Calculated properties

- Ba2Sm2Mn2Fe2O11 (P-42m): r²SCAN volume 12.7 Å³/atom
- Ga3Si5 (P-3m1), no spin: r²SCAN volume 20.0 Å³/atom
- BaSrRuNbO6 (F-43m): r²SCAN volume 13.0 Å³/atom
- CeNb2Sb4 (P4/mmm): r2SCAN+rVV10 volume 25.7 Å³/atom
- RbNaLiMn3P3 (P4mm): r2SCAN+rVV10 volume 19.5 Å³/atom
- NiPd5In2 (P4/mmm): r²SCAN volume 15.5 Å³/atom
- Ti2RuO6 (P21/c): LAK volume 10.8 Å³/atom
- CuPI5 (P-1): r2SCAN+rVV10 volume 36.9 Å³/atom
- Y2Tc2O7 (Fd-3m): r²SCAN volume 12.1 Å³/atom
- MoTe (C2/m): r²SCAN volume 28.0 Å³/atom
- PbPtO3 (Fd-3m): r²SCAN volume 13.8 Å³/atom
- Sr3AuPO2 (P3m1): r²SCAN volume 21.9 Å³/atom
- CaAl2TaS6 (P2_1): r²SCAN volume 22.6 Å³/atom
- CdOI2 (P-1): r2SCAN+rVV10 volume 28.5 Å³/atom
- MnFe5Pt2 (P-4m2): r²SCAN volume 13.3 Å³/atom
- SrCuZnF7 (P2_1/c): r²SCAN volume 12.9 Å³/atom
- Zr2V3Bi (P63/mmc): r²SCAN volume 18.9 Å³/atom
- Zr9C (P6_322): r²SCAN volume 21.9 Å³/atom
- SrMgIn2O5 (C2/m): r²SCAN volume 12.6 Å³/atom
- BAsO3Se (P2_1): r²SCAN volume 17.4 Å³/atom
- Sm16AsS15 (Pmmm): r²SCAN volume 22.9 Å³/atom
- Zr2AuIn2 (Fdd2): r²SCAN volume 21.5 Å³/atom
- Ni5B3 (C2/m): r²SCAN volume 8.5 Å³/atom
- DyNiGe3 (Cmmm): r²SCAN volume 17.8 Å³/atom
- HgTeS3 (P2_1): r²SCAN volume 27.4 Å³/atom
- Li7Ni2N3 (P-3m1): r²SCAN volume 10.7 Å³/atom
- ordered Sr0.5Ca0.5AgBi (P2_1/m): r2SCAN+rVV10 volume 27.8 Å³/atom
- Li2Al2CrO5 (C2/m): r2SCAN+U volume 8.9 Å³/atom
- Cs3Au3Bi2 (Cmcm): r²SCAN volume 42.5 Å³/atom
- In2Ge2S3 (P3m1): r2SCAN+rVV10 volume 23.7 Å³/atom
- Ti4V7Al (P-3m1): r²SCAN volume 15.6 Å³/atom
- indium(III) selenide (Imm2), NSP calculation: r2SCAN+rVV10 volume 29.1 Å³/atom [measured: In2Se3 (R-3m): volume 27.85 Å³/atom (diffraction)]